DFT results

According to GGA-PBEsol, Sn6CuAuAg4 (R-3) has an atomic volume of 22 Å^3/atom.

According to GGA-PBE, c-boron nitride has a cell parameter a of 3.623 Å, a mass density of 3.467 g/cm^3, an average nearest-neighbor distance of 1.569 Å and a minimum atomic pair distance r_min of 1.569 Å. In the lab, BN (F-43m) shows a = 3.615 Å (zinc blende, high-pressure form) and a density of 3.45 g/cm³ (zincblende, experimental, not X-ray).

According to GGA-PBE, the point defect Ag_Mg (4-fold site) in inverse spinel magnesium orthotitanate (Imma) (sublattice concentration 1/8) (remark: doubtful) has a M_tot per cell of 0.999 μ_B and a highest spin magnetic moment among all atomic sites of 0.349 μ_B.

According to PBE+D3(BJ), a sheet of ordered In0.5Ga0.5Se (R3m) (1-layer) (remark: doubtful) has an IP of 5.8 eV.

At the MACE-MPA-0 (machine-learned potential) level, a (11-20)-oriented surface of titanium (Ti) (P6/mmm) (film thickness 4.5 Å) shows a surface energy γ of 1.7 J m⁻². In experiments on Ti (phase not stated), the mean surface energy is 1.69 J/m² (at the melting point).

According to GGA-PBE, orthorhombic SnAg3(100) surface (film thickness 12.2 Å) has a workfunction of 4.4 eV.

At the GGA-PBEsol level, the point defect Cd_Al (site 2 of 2) in ordered In0.25Al0.75As (I4/mmm) (sublattice concentration 1/12) shows an energy of substitution of 0.7 eV.

According to vdW-DF-cx, a sheet of ZrHf2Se4Te2 (C2/m) (1-layer) (remark: doubtful) has a N(E) within ~0.2 eV of EF of 0.137 states/eV per atom.

At the GGA-PBEsol level, hcp cobalt(0001) surface (film thickness 13.9 Å) shows an average nearest-neighbor distance of 2.406 Å, a vertical distance between the film's topmost and bottommost nuclei of 11.81 Å and a minimum atomic pair distance r_min of 2.390 Å.

At the GGA-PBE level, a neutral Zn vacancy in a sheet of ZnIn2S4 (28-atom cell) (remark: doubtful) shows a workfunction of 6.8 eV.

At the GGA-PBE level, As substituting for S in a sheet of WS2 (7.14% As) (remark: doubtful) shows a M_tot per cell of 0.332 μ_B and a highest spin magnetic moment among all atomic sites of 0.034 μ_B.

At the GGA-PBE level, NaAu2CdGe2 (Imm2) shows a bulk modulus of 48 GPa.

At the CHGNet 0.3.0 (machine-learned potential) level, layered alpha-lithium aluminate(11-20) surface (film thickness 5.6 Å) shows a surface energy γ of 1.4 J m⁻².

At the rev-vdW-DF2 level, the point defect N_C (next to 6 Nb) in TiNb2C3 (P-3m1) (dopant: N, 16.7%) shows a N(E) within ~0.4 eV of EF of 0.372 states/eV per atom.

At the GGA-PBEsol level, a (001)-oriented surface of sodium chloride (NaCl) (film thickness 14.0 Å) shows an electron affinity of 1.7 eV. In experiments on NaCl (rock salt, Fm-3m), the electron affinity is 0.5 eV (single crystal, from lowering of Na work function at Na colloids in NaCl, photoconductivity versus photoemission threshold).

According to DFT-LDA, a sheet of ZrAsBr (P3m1) (1-layer) has a conduction-band effective mass of 1.60 m_e.

At the GGA-PBE level, the point defect Au_Mg (site 3 of 3) in ordered Mg0.875Zn0.125O (Cmmm) (dopant: Au, 7.14%) shows a M_tot per cell of 1 μ_B and a highest spin magnetic moment among all atomic sites of 0.495 μ_B.

At the r2SCAN+D3(BJ) level, a sheet of MoSTe (R3m) (1 layer) shows a cleaving energy of 0.5 J m⁻².

According to GGA-PBE, the point defect P_O (next to 1 Cd and 3 Zn) in ordered Mg0.2Cd0.2Zn0.6O (R3m) (dopant: P, 20%) has a cell parameter a of 3.376 Å, a c lattice constant of 43.90 Å, an avg. dopant–NN distance (4 neighbors) of 2.392 Å and a relative change in volume per atom of 9.547 %.

According to GGA-PBEsol, Zn substituting for Ga (site 2 of 3) in InGa3O6 (R3) (8.33% Zn) has a calculated maximum gap around the Fermi energy of 1.928 eV and a calculated E_LUMO − E_HOMO of 0.000 eV. Experiment gives In0.5Ga1.5O3 (alloy, monoclinic beta-Ga2O3 type (dominant), C2/m) a band gap of 4.55 eV (film).

At the GGA-PBEsol level, the point defect Pd_Pt (site 1 of 2) in ordered PtNiGe0.5Si1.5 (Pm) (dopant: Pd, 12.5%) shows a N(E) within ~0.4 eV of EF of 0.261 states/eV per atom.

According to rVV10, F substituting for O (site 2 of 3) in MoO3-II (P21/m) (4.17% F) (remark: doubtful: the moment doesn't fit the electron count, so bands are partly filled on this k-mesh) has a M_tot per cell of 0.556 μ_B and a highest spin magnetic moment among all atomic sites of 0.058 μ_B.

At the r²SCAN level, the neutral point defect Al_In (site 2 of 2) in Al2InSb3 (P1) (24 atoms per supercell, pure elements as reference) shows a formation energy E_f of 0.0 eV.

At the PBE0@PBE level, the (001) surface of scheelite-type NaO4I (I41/a) (14.7 Å film) shows an IP of 10.0 eV.